crystal	space group	case	functional	remark	result	measured
calcium hexafluorozirconate (CaZrF6)	Fm-3m, #225	lattice parameters set to CaTiF6 values	DFT-HSE06	-	calculated minimum direct band gap 9.669 eV	-
Sr2ZnO3	Pnma, #62	biaxially strained by +2% in the (100) plane, cell otherwise fixed	DFT-r2SCAN	-	minimum optical phonon frequency ω_min at the Γ point (imaginary modes negative) 57.76 cm-1; ε∞ (isotropic average) 3.764; zero-frequency electronic refractive index (directional average) 1.940	-
AgHg2BSe2S2	Pmn21	-	DFT-r2SCAN	-	orientationally averaged effective hole mass (harmonic average) 0.227 m_e; ω_max(Γ) of the simulation cell 647.9 cm-1; mixing enthalpy with respect to Pmn21 AgHg2BS4 and Pmn21 AgHg2BSe4 -6.372 meV atom⁻¹	-
Ti3IrCo2	P4/mmm, #123	-	PET-OMat-S (machine-learned potential)	-	atomic volume 13.9 Å³ per atom	-
ScPt2Ga	P6_3/mmc, #194	-	DFT (LDA)	-	electronic density of states near the Fermi level (within about 0.2 eV) 0.565 states/eV per atom	-
TaFeNiAl	I-4m2, #119	-	MS-PBEl	-	calculated band gap 0.00 eV	-
Li4AgCl5	R3m, #160	-1% axial strain in the [1-100] direction	HSE12s	-	calculated minimum direct band gap 4.396 eV	-
ScInGaN3	P3m1, #156	at p = 6 GPa	WC	-	atomic volume 10.8 Å³ per atom	-
4H-elemental silver	P6_3/mmc, #194	uniaxially strained by +2.4% along [11-20], zero transverse strain	r²SCAN+D3(BJ)	-	calculated band gap 0.00 eV	unstrained Ag (Fm-3m): band gap = 0 eV (a metal, no gap)
ScPt2Ag	P4/mmm	-	optB88-vdW	-	atomic volume 17.2 Å³ per atom	-
Ag3BiS4	I-42m	-	DFT-HSE06	doubtful	calculated band gap 0.24 eV	-
Ba3CaO4	Pm-3m, #221	-	rigid-ion Morse (force field)	doubtful: the cell and its end members may not have kept one structure	mixing enthalpy with respect to Fm-3m BaO and Fm-3m CaO 122.3 meV atom⁻¹	-
ZrTe4	P4/mcc, #124	lattice parameters set to TiTe4 values	DFT (LDA)	-	electronic density of states near the Fermi level (within about 0.2 eV) 0.280 states/eV per atom	-
Au4H4SeS3	Cm, #8	(100) biaxial strain, ε = -0.8%	r²SCAN+D3(BJ)	-	a-axis lattice constant 12.02 Å; cell length b 6.967 Å; cell length c 6.156 Å; theoretical density 7.221 g/cm3; average nearest-neighbour interatomic distance 1.695 Å; minimum distance from Au to its nearest neighbors 2.306 Å	-
Cs5AgO2Te	P4/mmm, #123	-	MACE-MPA-0 (machine-learned potential)	-	atomic volume 40.2 Å³ per atom	-
Mg2Cd3ZnO6	C2, #5	-	DFT-r2SCAN	-	ω_max(Γ) of the simulation cell 639.5 cm-1; mixing enthalpy with respect to P-4m2 Mg5ZnO6 and P-4m2 Cd5ZnO6 4.350 meV atom⁻¹	-
HfTiPtSe6	P3m1, #156	-	LDA (VWN)	-	electronic density of states near the Fermi level (within about 0.2 eV) 0.221 states/eV per atom	-
Hg4Se3Te	Cm	-	DFT-PBEsol	-	atomic volume 30.2 Å³ per atom	-
Y3CoAl3Sn2	P-62m	-	HSE12s	-	B0 84 GPa	-
aluminum (Al)	Fm-3m, #225	-	OFR2	-	electronic density of states near the Fermi level (within about 0.2 eV) 0.374 states/eV per atom; Fermi-surface average of vF 14.67 10⁵ m/s; Drude ħω_p (rms average over x, y and z) 12.22 eV; mean ρ0 × λ over crystal directions 5.151 10⁻¹⁶ Ω m²	plasma energy = 14.75 eV (fcc, optical), product of resistivity and mean free path = 7.6 10⁻¹⁶ Ω m² (single crystal, by Fuchs' model, residual resistivity against thickness)
Rb2BiSbO4	C2, #5	+1.5% axial strain in the [100] direction	DFT-PBEsol	without LO-TO splitting	ω_max(Γ) 584 cm-1	-
CoAu2CuSn2	Immm, #71	-	PET-OMat-S (machine-learned potential)	not the ground state	atomic volume 18.2 Å³ per atom	-
ScInZnSe3	Cmcm	-	TM	-	atomic volume 23.5 Å³ per atom	-
BaAl2H2	P-3m1	-	DFT-HSE06	-	B0 42 GPa	-
Nowotny–Juza lithium zinc arsenide	-	-	PET-OMat-S (machine-learned potential)	-	ΔHf -0.52 eV/atom	-
InAl4AsSb4	R3m	-	PET-OMAD-S (machine-learned potential)	-	elastic constant C44 24.40 GPa; Poisson's ratio (Voigt–Reuss–Hill average) 0.265; empirical-model Hv 4.185 GPa; vL (polycrystal) 4.386 km/s; transverse wave speed cT in a polycrystalline solid 2.480 km/s; θD^el 267.5 K	-
Ti2NbN3	Immm, #71	-	optB88-vdW	-	calculated band gap 0.00 eV	-
SrCaHf2N4	P4mm, #99	-	DFT-HSE06	-	minimum optical phonon frequency ω_min at the Γ point (imaginary modes negative) -60.21 cm-1	-
Pt2Si	I4/mmm	-1% uniaxial strain along [001]	MACE-MPA-0 (machine-learned potential)	doubtful	E_strain 0.634 meV atom⁻¹; uniaxial tensile stress (negative in compression) -1.362 GPa	-
B2NP	P-4m2, #115	at p = 4 GPa	DFT-PBEsol	-	minimum optical phonon frequency ω_min at the Γ point (imaginary modes negative) 396.9 cm-1; isotropic average of the lattice thermal conductivity tensor at room temperature 153.5 W/(m·K); lattice contribution to the thermal conductivity normal to the c axis at room temperature 153.1 W/(m·K); c-axis lattice thermal conductivity at room temperature 154.3 W/(m·K); orientation-averaged phonon thermal conductivity at room temperature for isotopically pure material 163.3 W/(m·K)	-
Mo3Mn3Ir3SiGe2	Imm2	-	DFT-PBEsol	doubtful	mixing enthalpy with respect to F-43m MoMnIrSi and F-43m MoMnIrGe 0.271 meV atom⁻¹; Poisson's ratio (Voigt–Reuss–Hill average) 0.320; vL (polycrystal) 5.629 km/s; transverse wave speed cT in a polycrystalline solid 2.894 km/s; θD^el 405.6 K	-
GaInAl2O6	P-3m1, #164	-	SevenNet-l3i5 (machine-learned potential)	without LO-TO splitting	ω_max(Γ) 694 cm-1	-